In the lab, unstrained Rb2KInF6 (Fm-3m) shows a volume of 18.78 Å³/atom (298 K, diffraction). We ran SevenNet-l3i5 (machine-learned potential) on Rb2KInF6 (space group Fm-3m) (+1.2% biaxial strain in the (001) plane) and found that its V/N is 21 Å3/atom.
When cubic ordered Al0.75In0.25As (space group P-43m, no. 215) (+1% uniaxial strain along [110]) is calculated with HSE06@PBE, the calculated energy band gap is 1.8 eV.
When trigonal NiFeMn (space group P3m1, no. 156) is calculated with MEAM (force field), the K_0 is 164 GPa.
When cubic TaMgO3 (space group Pm-3m, no. 221) is calculated with SevenNet-0 (machine-learned potential) (remark: without LO-TO splitting), the highest-frequency Γ mode without LO–TO splitting is 586 cm-1.
We ran DFT-PBEsol on trigonal Pb5HfC3Ge3 (space group P3m1, no. 156) (at 8 GPa) and found that its V/N is 20 Å3/atom.
When a sheet of PbSb2Te4 is calculated with hybrid DFT (HSE06), the calculated smallest valence-to-conduction band gap at the same k-point is 1.284 eV.
We ran PET-OMat-S (machine-learned potential) on PdInSi (space group I4mm) and found that its wavenumber of the lowest-lying optical phonon at the Brillouin zone centre (negative if imaginary) is 48.89 cm-1.
When tetragonal Hf2Ge (space group I4/mcm, no. 140) (-1.5% biaxial strain in the (100) plane) is calculated with DFT (r2SCAN) (remark: doubtful), the ΔE vs. the undeformed cell is 8.730 meV/atom.
When rhombohedral AlGaIn2O6 (space group R3, no. 146) (+1.6% biaxial strain in the (0001) plane) is calculated with HSE06@PBE, the calculated energy band gap is 3.3 eV.
We ran SCAN on hexagonal PtSe (space group P6_3/mmc, no. 194) (remark: doubtful: it includes the strain energy of another functional's geometry) and found that its ΔE (vs. P42/m phase) is 349.5 meV/atom.
We ran DFT-PBE on trigonal ordered Cs0.5Rb0.5I (space group P-3m1, no. 164) and found that its K_0 is 12 GPa.
When tetragonal SnScSe2I (space group I-4m2, no. 119) is calculated with PET-OMAD-S (machine-learned potential) (remark: without LO-TO splitting), the highest-frequency Γ mode without LO–TO splitting is 253 cm-1.
When Au3Cu3Sn2 (space group Amm2) is calculated with DFT-PBEsol, the density of states N(E) averaged over approximately E_F ± 0.2 eV is 0.268 states/eV per atom.
When tetragonal IrMoWO9 (space group P4mm, no. 99) is calculated with DFT-PBEsol, the calculated energy band gap is 0.0 eV.
When hexagonal CuGe (space group P6/mmm, no. 191) is calculated with optB88-vdW, the V/N is 17 Å3/atom.
When rhombohedral ordered Sn0.75Si0.25O2 (space group R-3, no. 148) (+3% uniaxial strain along [11-20], other dimensions held) is calculated with DFT-PBE (remark: doubtful), the directional harmonic mean hole mass ⟨1/m_h*⟩⁻¹ is 2.232 m₀.
We ran DFT-PBEsol on YInF6 (space group P4/mmm) (-0.75% biaxial strain in the (110) plane) and found that its V/N is 19 Å3/atom.
When rhombohedral Ni2IrCoSi8 (space group R-3m, no. 166) (+1% uniaxial strain along [0001]) is calculated with DFT-PBEsol, the average Poisson strain is -0.299 %.
When InGaAsSb (space group R3m) (-1.5% biaxial strain in the (0001) plane) is calculated with DFT-PBE, the a is 4.320 angstrom, the lattice parameter c is 21.87 angstrom, the mass per unit volume is 5.374 g/cc, the nearest-neighbor distance averaged over all atoms is 2.638 angstrom, the shortest As–X distance (X in the first shell) is 2.599 angstrom and the longest As bond length in the first coordination shell is 2.668 angstrom.
As measured, unstrained ZrO2 (P21/c) has a volume of 11.72 Å³/atom (diffraction). When monoclinic ZrO2 (-1.6% biaxial strain in the (100) plane) is calculated with rigid-ion Morse (force field), the V/N is 12 Å3/atom.
We ran DFT-PBEsol on CuAu-ordered Ga0.5Al0.5N and found that its K_0 is 195 GPa.
We ran DFT (LDA) on monoclinic Ti4CN3 (space group C2/m, no. 12) (+1.6% uniaxial strain along [100]) and found that its density of states N(E) averaged over approximately E_F ± 0.2 eV is 0.348 states/eV per atom, its ΔE vs. the undeformed cell is 3.570 meV/atom and its uniaxial stress (+ tensile, − compressive) is 7.717 GPa.
In experiments on FeCo2Ge (Fm-3m) at ambient pressure, a = 5.738 Å. We ran DFT-PBE on Heusler FeCo2Ge (space group Fm-3m) (at 5 GPa) and found that its a is 5.687 angstrom, its mass per unit volume is 8.898 g/cc, its nearest-neighbor distance averaged over all atoms is 2.462 angstrom, its shortest Ge–X distance (X in the first shell) is 2.462 angstrom, its longest Ge bond length in the first coordination shell is 2.462 angstrom and its relative change in volume ΔV/V_0 is -2.520 %.
When SnSi2O6 (space group C2) (-2.4% biaxial strain in the (001) plane, other dimensions held) is calculated with HSE06@PBE, the calculated smallest valence-to-conduction band gap at the same k-point is 5.322 eV.